Calculations on Ta2Nb (P-3m1) with r2SCAN meta-GGA yield an atomic volume of 18.0 Å³ per atom.
With r2SCAN+rVV10, we obtain for Hg2InSe3I (P1) an atomic volume of 30.7 Å³ per atom.
Calculations on CsBiF6 (R-3) with r2SCAN meta-GGA yield an atomic volume of 18.7 Å³ per atom. In the lab, it shows a volume of 18.78 Å³/atom (diffraction).
Calculations on orthorhombic Na$_{11}$Hg$_{2}$Cd$_{2}$ (Cmm2) with r2SCAN meta-GGA yield an atomic volume of 31.5 Å³ per atom.